DFT results

Crystal	Space group	Case	Functional	Remark	Result	lab value
rhombohedral antimony	R-3m	(0001) surface, film thickness 3.7 Å	PBEsol	-	ionization potential 5.13 eV	-
cubic indium nitride	-	(110) surface, film thickness 8.8 Å	PET-OMAD-S (machine-learned potential)	-	surface energy 1.45 J m-2	-
MgZnO2	P3m1	neutral Mg vacancy, 36-atom cell	PBEsol	-	total spin moment m_s of the cell 1.999 μB; maximum local spin moment 0.250 μB	-
hexagonal diamond Si	P63/mmc	-	HSE06	-	calculated band gap E_g 0.97 eV	band gap = 1.2 eV (4-layer polytype, optical transmission)
C2ScV	R-3m	-	RPBE	-	calculated band gap E_g 0.00 eV	-
ordered In0.8Al0.2As0.4P0.4Sb0.2	C2	-	PBEsol+D3	-	electron effective mass 0.04 m_0	-
alpha-cristobalite silica	-	(001) surface, film thickness 5.3 Å	PBE+rVV10L	doubtful: it includes the strain energy of another functional's geometry	surface energy 2.06 J m-2	SiO2 (phase not stated): mean surface energy = 0.307 J/m² (silica)
YNbO4 (yttrium niobate)	P2/c	-	HSE06@PBE	-	calculated band gap E_g 5.42 eV	YNbO4 (monoclinic fergusonite, C2/c): band gap = 4.55 eV (powder, UV-vis diffuse reflectance)
ordered Na0.5Li0.5NbO3	R3	-	PBEsol	-	V/N 11.3 Å3/atom	-
AgAl3Cu	P3m1	(11-20) surface, film thickness 8.4 Å	PBEsol	-	electron work function 4.46 eV	-
ordered InAs0.75P0.25	P-43m	-	HSEsol	-	calculated widest band gap in the vicinity of the Fermi level 0.390 eV; calculated gap between the highest occupied and lowest unoccupied levels 0.390 eV	-
Al	Fm-3m	In substituting for Al, 3.7% In	PBEsol	-	density of states within about 0.4 eV of the Fermi energy 0.421 states/eV per atom	-
Y2O3 (yttrium oxide)	P-42_1c	(001) surface, film thickness 11.7 Å	PBEsol	-	calculated E_g^dir 2.594 eV	bulk Y2O3 (cubic, Ia-3): band gap = 5.6 eV
anti-K2NiF4-type OSb2Sr4	-	-	PBEsol	-	lowest zone-center optical phonon frequency (negative if imaginary) -40.73 1/cm	-
Fe (iron)	Fm-3m	-	PET-OMat-S (machine-learned potential)	-	V/N 10.3 Å3/atom	Fe (Im-3m): volume = 11.76 Å³/atom (298 K, diffraction)
vacancy-ordered double perovskite Cs2WCl6	Fm-3m	(111) surface, 18.3 Å film	PBEsol	-	calculated band gap E_g 0.00 eV	-
ordered Al0.5In0.5B2N3	Cm	-	PBEsol	-	direction-averaged hole mass m_h (harmonic mean) 1.181 m_0	-
monoclinic hafnium oxide	-	-	SevenNet-l3i5 (machine-learned potential)	-	V/N 11.7 Å3/atom	volume = 11.53 Å³/atom (diffraction)
BaMn2As2 (barium manganese arsenide)	I4/mmm	(101) surface, film thickness 7.5 Å	AM05	not the ground state	net magnetization 1.08 μ_B/atom	-
AlAsGaN	P3m1	neutral Al vacancy, supercell of 36 atoms	PBEsol	-	density of states within about 0.4 eV of the Fermi energy 0.124 states/eV per atom	-
CTaV	P3m1	(11-20) surface, film thickness 7.5 Å	PBEsol	-	density of states within about 0.2 eV of the Fermi energy 0.786 states/eV per atom	-
WMoSe2Te2	P3m1	P substituting for Se (site 1 of 4), 1 in 12	rev-vdW-DF2	doubtful	total spin moment m_s of the cell 0.423 μB; maximum local spin moment 0.056 μB	-
MnTe2 (manganese ditelluride)	-	slab model of the (001) surface, approximately 8 Å thick, with Ti on the outermost Mn sites	LDA	doubtful	density of states within about 0.2 eV of the Fermi energy 0.260 states/eV per atom; spin polarization around the Fermi energy 5.44 %	-
tetragonal zirconia	-	(100) surface, film thickness 7.2 Å	PBE0@PBE	-	calculated E_g^dir 6.114 eV	ZrO2 (tetragonal, P42/nmc): smallest direct gap = 5.87 eV (film, nanostructure, 5 nm layers in Al2O3 nanolaminate, Al2O3 absorption subtracted, optical transmission and reflection)
ordered Cd0.5Hg0.5S	Pmn2_1	(100) surface, film thickness 8.3 Å	LDA	-	calculated E_g^dir 1.326 eV	-
ordered Cd0.2Mg0.3Hg0.5S0.8Te0.1Se0.1	Pm	-	MACE-MPA-0 (machine-learned potential)	-	incompressibility 45 GPa	-
Mg2GeSiO6	R3	-	PBE+D3(BJ)	-	V/N 9.5 Å3/atom	-
Co	Fm-3m	(111) surface, 4.1 Å film	PBE	-	net magnetization 1.67 μ_B/atom	-
Re2Ta	I4/mmm	(110) surface, film thickness 6.7 Å	PBEsol	-	⟨d_NN⟩ 2.630 Å; separation of the film's two opposite outermost atomic planes 4.592 Å; closest atom–atom distance 2.584 Å	-
AsClMg2	R3m	(11-20) surface, film thickness 10.9 Å	LAK	doubtful: it includes the strain energy of another functional's geometry	surface energy 0.11 J m-2	-
CsCdI3 (cesium cadmium triiodide)	Pm-3m	-	PBEsol	-	V/N 41.0 Å3/atom	-
AuCuSn	-	slab model of the (001) surface, ~13 Å thick ({001} of the parent tetragonal lattice), outermost Sn replaced by Pb	PBEsol	doubtful	density of states within about 0.2 eV of the Fermi energy 0.420 states/eV per atom	-